Computed values

| crystal | space group | case | lab value | method | remark | result |
|---|---|---|---|---|---|---|
| InAlO3 | R3c | (0001) plane strained biaxially by +4.5%, remaining dimensions unchanged | - | DFT (PBE) | - | theoretical smallest direct gap 1.722 eV |
| TbInAs | P-6m2 | - | - | MACE-MPA-0 (machine-learned potential) | - | elastic constant C11 50.39 GPa; elastic constant C12 105.0 GPa; elastic constant C13 31.21 GPa; elastic constant C33 94.68 GPa; elastic constant C44 18.50 GPa |
| Ti2PdNiSi4 | Pm | - | - | rSCAN | doubtful | density of states within about 0.2 eV of the Fermi level 0.280 states/eV per atom |
| VWC | Pmn2_1 | ε_[100] = +0.8%, uniaxial | - | MACE-MPA-0 (machine-learned potential) | - | volume 11.8 Å³/atom |
| Sr2HfPbO6 | Fm-3m | at 3 gigapascals | - | PBE0@PBE | - | theoretical smallest direct gap 5.246 eV |
| LiCaInF6 | P-31c | - | - | LDA+U | - | volume 12.6 Å³/atom |
| GeSi2O6 | C222 | -1% equibiaxial strain in (001) | - | DFT (PBE) | - | energy relative to the unstrained cell 1.003 meV/atom; mean in-plane stress, positive in tension -1.084 GPa |
| rutile tin dioxide | - | (001) plane strained biaxially by +1.5%, remaining dimensions unchanged | - | DFT (PBE) | - | hole mass (harmonic mean over directions) 1.503 m_e; mean in-plane stress, positive in tension 4.745 GPa |
| wurtzite zinc telluride | P6_3mc | - | ZnTe (P63mc): band gap = 2.3 eV (nanostructure, micro-photoluminescence of single nanowires at room temperature) | HSE06 hybrid DFT | - | theoretical band gap 2.04 eV |
| ordered Mg0.75Zn0.25Te0.875Se0.125 | Imm2 | (001) plane strained biaxially by -2.25%, remaining dimensions unchanged | - | DFT (PBEsol) | - | hole mass (harmonic mean over directions) 0.412 m_e; energy relative to the unstrained cell 8.141 meV/atom; mean in-plane stress, positive in tension -2.494 GPa |
| Sc2SeTe2 | - | atomically thin sheet, in-plane uniaxial ε = +2.4%, ⊥ shortest lattice translation, other dimensions kept constant | - | HSE06 hybrid DFT | - | electron affinity 4.36 eV |
| Li2NbBiO6 | R3 | R3 atomic arrangement with 23% mixed pairs | - | DFT (PBE) | doubtful: it includes the strain energy of another functional's geometry | energy relative to the R3 order with 46% unlike pairs 74.27 meV/atom |